Simulation summary

At the DFT-HSE06 level, In$_3$S$_5$Tl (C2/m) shows a computed direct band gap of 2.65 eV. According to DFT-HSE06, Ba$_3$O$_9$Te$_2$ (P6$_3$/mmc) has a computed direct band gap of 4.54 eV. At the DFT-HSE06 level, ordered BeGe$_{0.5}$Si$_{0.5}$N$_2$ (Pc) shows a computed direct band gap of 6.09 eV and a computed E$_g$^SOC of 6.05 eV. According to DFT-HSE06, Mg$_2$S$_5$Tl$_2$ (P$\bar{3}$m1) has a computed direct band gap of 1.49 eV. At the DFT-HSE06 level, Ba2InAlO5 (P63/mmc) shows a computed direct band gap of 3.43 eV. According to DFT-HSE06, BO$_3$PSr$_3$ (P6$_3$/mmc) has a computed direct band gap of 3.16 eV and a computed E$_g$^SOC of 2.91 eV. According to HSE06+D3, MoSe2 (P63/mmc) has a computed direct band gap of 2.01 eV, a computed E$_g$^SOC of 1.11 eV, a crystal density of 7.46 g/cc and an energy above the lowest-energy combination of other phases of -240 meV/atom. As measured, MoSe2 (P63/mmc) has a smallest direct gap of 1.55 eV (single crystal, 300 K, A exciton transition energy, exciton binding not added, piezoreflectance), a band gap of 1.1 eV (2H, bulk, indirect) and a density of 6.9 g/cm³. According to DFT-HSE06, rhombohedral Ba$_2$BiO$_6$Sb has a computed direct band gap of 4.00 eV and a computed E$_g$^SOC of 2.60 eV. According to DFT-HSE06, O$_3$Rb$_2$Zn$_2$ (C2/m) has a computed direct band gap of 3.06 eV and a computed E$_g$^SOC of 3.06 eV. According to DFT-HSE06, Hg$_3$In$_2$Se$_6$ (R3) has a computed direct band gap of 0.96 eV, a computed E$_g$^SOC of 0.83 eV, a crystal density of 6.57 g/cc and an energy above the lowest-energy combination of other phases of 13 meV/atom. According to DFT-HSE06, Mg$_2$O$_3$Zn (Cmc2$_1$) has a computed direct band gap of 4.29 eV, a crystal density of 3.79 g/cc and an energy above the lowest-energy combination of other phases of 57 meV/atom. According to r2SCAN+rVV10, Sr5Bi3N (I4/mcm) has a computed direct band gap of 0.85 eV. According to DFT-HSE06, GaSiTe (R$\bar{3}$m) has a computed direct band gap of 1.64 eV. At the DFT-r2SCAN level, chalcopyrite CuGaTe$_2$ shows a computed direct band gap of 0.72 eV. Experimentally, CuGaTe2 (I-42d) has a band gap of 1.18 eV (chalcopyrite). At the DFT-HSE06 level, Ce$_3$GeO$_8$ (I$\bar{4}$2m) shows a computed direct band gap of 3.41 eV. At the HSEsol level, Br$_{16}$Ca$_5$GaPb$_2$ (Cm) shows a computed direct band gap of 0.93 eV, a crystal density of 3.96 g/cc and an energy above the lowest-energy combination of other phases of 50 meV/atom. At the DFT-HSE06 level, BiTe$_3$Tm (R3m) (remark: 4f levels left out) shows a computed direct band gap of 1.43 eV. At the DFT-HSE06 level, AuInSe$_2$ (I$\bar{4}$2m) shows a computed direct band gap of 2.72 eV and a computed E$_g$^SOC of 2.22 eV. At the DFT-HSE06 level, Bi$_4$O$_{12}$Zr$_3$ (Ccc2) shows a computed direct band gap of 4.30 eV, a computed E$_g$^SOC of 3.78 eV, a crystal density of 7.52 g/cc and an energy above the lowest-energy combination of other phases of 47 meV/atom. At the DFT-HSE06 level, TeZn shows a computed direct band gap of 2.32 eV and a computed E$_g$^SOC of 2.02 eV. In experiments on it, the band gap is 2.26 eV (298 K) and the band gap is 2.26 eV. At the DFT-r2SCAN level, O$_4$PtSn (P2/m) shows a computed direct band gap of 0.46 eV. According to DFT-HSE06, LuBiTe3 (R-3m) has a computed direct band gap of 1.44 eV and a computed E$_g$^SOC of 0.13 eV. According to DFT-HSE06, Mg$_2$SSe$_2$Zn (Cc) has a computed direct band gap of 3.45 eV. According to r2SCANh, Mg$_2$Si (Fm$\bar{3}$m) has a computed direct band gap of 2.90 eV, a crystal density of 2.01 g/cc and an energy above the lowest-energy combination of other phases of -89 meV/atom. In the lab, Mg2Si (Fm-3m) shows a smallest direct gap of 2.27 eV (antifluorite, E0 transition at k = 0, tentative assignment, electroreflectance) and a density of 1.998 g/cm³ (antifluorite). At the HSE06+D3 level, O$_{32}$Se$_{15}$Ti (Cm) shows a computed direct band gap of 4.61 eV, a computed E$_g$^SOC of 4.61 eV, a crystal density of 4.21 g/cc and an energy above the lowest-energy combination of other phases of 42 meV/atom. According to DFT-HSE06, Bi$_6$O$_{12}$W (R$\bar{3}$) has a computed direct band gap of 3.67 eV. At the r2SCANh level, LiNbO3-type ZnSnO3 (R3c) shows a computed direct band gap of 3.00 eV, a crystal density of 6.93 g/cc and an energy above the lowest-energy combination of other phases of 32 meV/atom. In the lab, ZnSnO3 (R3c) shows a band gap of 3.4 eV. According to DFT-HSE06, CsF$_6$U (R$\bar{3}$) has a computed direct band gap of 4.33 eV and a computed E$_g$^SOC of 4.02 eV. At the DFT-HSE06 level, MgN$_2$Zr (P6$_3$/mmc) shows a computed direct band gap of 2.08 eV and a computed E$_g$^SOC of 1.10 eV. According to DFT-HSE06, ordered Mg$_{0.8}$Cd$_{0.2}$Se (R3m) has a computed direct band gap of 2.69 eV and a computed E$_g$^SOC of 2.56 eV. According to DFT-HSE06, OsPb$_{15}$Te$_{24}$ (P1) has a computed direct band gap of 0.79 eV. According to r2SCANh, Ag$_7$Hf$_4$LiO$_{32}$P$_8$ (P1) has a computed direct band gap of 3.77 eV, a computed E$_g$^SOC of 3.72 eV, a crystal density of 5.10 g/cc and an energy above the lowest-energy combination of other phases of 41 meV/atom.